Computed values

According to HSE, CaZn2MnN16H32Cl8 (P2/m) has a calculated energy band gap of 5.18 eV.
According to HSE, Nb2Se3S3 (P-1) has a calculated energy band gap of 0.72 eV.
According to HSE, ordered In0.5Al1.5O3 (Pna2_1) has a calculated energy band gap of 5.18 eV.
At the HSE level, SrCuScS3 (Cmcm) shows a calculated energy band gap of 1.89 eV. In experiments on SrCuScS3 (Cmcm), the band gap is 2.24 eV (powder, diffuse reflectance).
According to HSE, arsenic(V) oxide (Pnma) has a calculated energy band gap of 3.31 eV.
According to HSE, CsTbS2 (P6_3/mmc) (remark: 4f levels left out) has a calculated energy band gap of 3.06 eV.
According to HSE, Cs3LuH6 (C2/m) has a calculated energy band gap of 3.80 eV.
According to r²SCAN, Mn2Fe7Si3 (P-3m1) has a calculated energy band gap of 0.00 eV.
At the an optimally tuned hybrid level, Si3O6S (P21) shows a calculated energy band gap of 4.94 eV.
According to GW (G0W0 from r²SCAN), ordered Sn0.5Ge0.5I2 (P2/m) (start: r²SCAN) has a calculated energy band gap of 2.90 eV.
At the HSEsol level, Be2GaGe2N5 (Cmc21) shows a calculated energy band gap of 3.84 eV.
At the r²SCAN level, Ca10(O2)(PO4)6 (P-6) (no spin) shows a calculated energy band gap of 3.38 eV.
At the HSEsol level, Zn30GeTe24S5 (C2) shows a calculated energy band gap of 0.62 eV.
According to PBE0, Y11ThTa3TcO28 (P2) has a calculated energy band gap of 4.23 eV.
At the TASK level, LiBaGaAl2N4 (P4_2/m) shows a calculated energy band gap of 3.44 eV.
According to HSE, In2Si2O5 (Fm-3m) has a calculated energy band gap of 2.53 eV.
At the HSE level, In8Ga3AlAs12 (P1) shows a calculated energy band gap of 0.73 eV.
At the DD-r²SCANH with spin-orbit coupling level, As15Te2S16Br15 (P1) shows a calculated energy band gap of 1.30 eV.
According to r²SCAN+U, Ni7MnO8 (Fm-3m) has a calculated energy band gap of 2.17 eV.
At the r²SCAN level, FeNi5Ga2 (P4/mmm) shows a calculated energy band gap of 0.00 eV.
According to HSE, CdInSbTe (Pmn21) has a calculated energy band gap of 0.86 eV.
According to G0W0 with spin-orbit coupling, yttrium(III) selenide (C2/c) has a calculated energy band gap of 2.53 eV.
According to r²SCAN+U, Mn3In3TiSbO12 (P1) has a calculated energy band gap of 1.48 eV.
According to an optimally tuned hybrid with spin-orbit coupling, CdBe3Te4 (I-42m) has a calculated energy band gap of 2.82 eV.
At the HSE level, ZrMoO5 (C2/c) shows a calculated energy band gap of 3.58 eV.
According to HSE, BiCuCl4 (P2_1/c) has a calculated energy band gap of 3.18 eV.
At the r²SCANh level, La6Cu7ScO14 (R-3) shows a calculated energy band gap of 3.52 eV.
At the r²SCAN level, Ti3NiSi3 (C2/m) shows a calculated energy band gap of 0.00 eV.
At the r²SCAN level, indium borate (R32) shows a calculated energy band gap of 2.39 eV. Experiment gives InBO3 (calcite type, R-3c) a band gap of 5.3 eV (powder).
According to B3LYP, Sr15Cu32MgO32 (P-4m2) has a calculated energy band gap of 3.54 eV.
At the DD-r²SCANH with spin-orbit coupling level, potassium triniobate (P2_1/m) shows a calculated energy band gap of 5.13 eV. In the lab, KNb3O8 (Cmcm) shows an optical gap of 3.06 eV (solid-state synthesis, photocatalyst powder).
According to DD-r²SCANH with spin-orbit coupling, CuAu-ordered InAlAs2 (P-4m2) has a calculated energy band gap of 1.53 eV.